Within DFT (PBEsol), MnCo4Ni3 (space group P-4m2, no. 115) (-0.8% biaxial strain parallel to (100)) is found to have an average volume per atom of 10.5 Å3/atom.

MgCd2Zn2O5 (space group C2/m, no. 12) was studied in MACE-MPA-0 (machine-learned potential), where its lowest zone-centre optic mode frequency (negative when imaginary) equals 30.57 1/cm.

Within MACE-MPA-0 (machine-learned potential), TaTiN2 (space group Amm2) is found to have a Voigt–Reuss–Hill shear modulus of 142.0 GPa and an E_Hill of 372.1 GPa.

SnC (space group P3m1, no. 156) was studied in DFT (LDA), where its heat of formation equals 1.22 eV atom⁻¹.

pyrite IrO2 was studied in DFT (LDA), where its ν (Hill average) equals 0.301, its isotropic aggregate V_P equals 6.550 km s⁻¹, its S-wave velocity of the polycrystalline material equals 3.495 km s⁻¹ and its Debye characteristic temperature from elastic data equals 551.4 K.

ZnCdBi4O12 (space group Pm, no. 6) (+0.8% biaxial strain parallel to (100)) was studied in DFT (PBE) (remark: doubtful: the gap is so narrow that the bands may be crossed or inverted), where its computed minimum direct band gap equals 0.049 eV.

Within DFT (LDA), CsCl-type InSe (space group Pm-3m) (remark: doubtful: it includes the strain energy of another functional's geometry) is found to have a heat of formation of -0.20 eV atom⁻¹. Measurements on InSe (rhombohedral, R3m) find a formation enthalpy of -118 kJ/mol (298 K).

Within DFT (r2SCAN), CuGaS2 (space group Amm2, no. 38) is found to have an average volume per atom of 18.8 Å3/atom. Measurements on CuGaS2 (I-42d) find a volume of 18.75 Å³/atom (diffraction).

Within PET-OMat-S (machine-learned potential), VFe (space group Cmmm, no. 65) is found to have an average volume per atom of 12.0 Å3/atom. In the lab, VFe (Pm-3m) shows a volume of 12.32 Å³/atom (diffraction).

Fe3Co2Ni (space group P-3m1, no. 164) was studied in EAM (force field), where its elastic stiffness coefficient c44 equals 52.90 GPa.

Ba4PdO6 (space group R-3c, no. 167) was studied in DFT (PBE), where its computed bandgap equals 1.25 eV.

Cs2NaCoF6 (space group Fm-3m, no. 225) (uniaxial strain ∥ [111]: -0.5%) was studied in DFT (PBE) (remark: doubtful: the average over energy may be far from the value at the Fermi level itself, and can even change the other way), where its near-Fermi-level density of states (DOS, window half-width ≈ 0.2 eV) equals 0.757 states/eV per atom.

Within DFT (PBE), ZnO (space group F-43m) (+2% biaxial strain in the (111) plane, other dimensions held) is found to have a ⟨σ_∥⟩ (tension positive) of 5.659 GPa.

In2MnFeO6 (space group R3, no. 146) was studied in revPBE (remark: not the ground state), where its near-Fermi-level density of states (DOS, window half-width ≈ 0.2 eV) equals 0.622 states/eV per atom, its spin polarization ratio near the Fermi energy equals -70.53 % and its maximum atom-resolved spin moment equals 3.636 μ_B.

Within PBE+D3, Mg4SeTe3 (space group P-4m2) is found to have an average volume per atom of 32.0 Å3/atom.

Within WC, BaGeSi3O9 (space group P-6c2) is found to have a computed minimum direct band gap of 4.112 eV.

Within LAK, BaSrTiSnO6 (space group F-43m) (remark: doubtful) is found to have an effective mass of electrons of 3.40 m0.

KNaH4N2 (space group Pm, no. 6) was studied in mBJ, where its effective mass of electrons equals 0.62 m0.

InGaSb2 (space group P3m1, no. 156) (uniaxial strain ∥ [1-100]: -3%) was studied in PET-OMAD-S (machine-learned potential), where its E_strain equals 4.911 meV atom⁻¹ and its uniaxial normal stress (compression negative) equals -1.642 GPa.

Ca2Si3C (space group R32, no. 155) (uniaxial strain ∥ [1-100]: +1.2%) was studied in DFT (PBE), where its near-Fermi-level density of states (DOS, window half-width ≈ 0.4 eV) equals 0.300 states/eV per atom, its E_strain equals 0.640 meV atom⁻¹ and its uniaxial normal stress (compression negative) equals 0.971 GPa.

Sn4ZnS5 (space group I4/mmm, no. 139) was studied in LAK, where its computed bandgap equals 0.43 eV.

PdPtSbPb (space group P3m1, no. 156) was studied in PET-OMAD-S (machine-learned potential), where its average volume per atom equals 21.0 Å3/atom.

Within SevenNet-l3i5 (machine-learned potential), cubic PbZrO3 (space group Pm-3m) is found to have an average volume per atom of 14.9 Å3/atom. Measurements on PbZrO3 (Pbam) find a volume of 14.27 Å³/atom (100 K, diffraction).

Sr2LaIrO6 (space group R-3, no. 148) was studied in MACE-MPA-0 (machine-learned potential), where its lowest zone-centre optic mode frequency (negative when imaginary) equals 79.51 1/cm.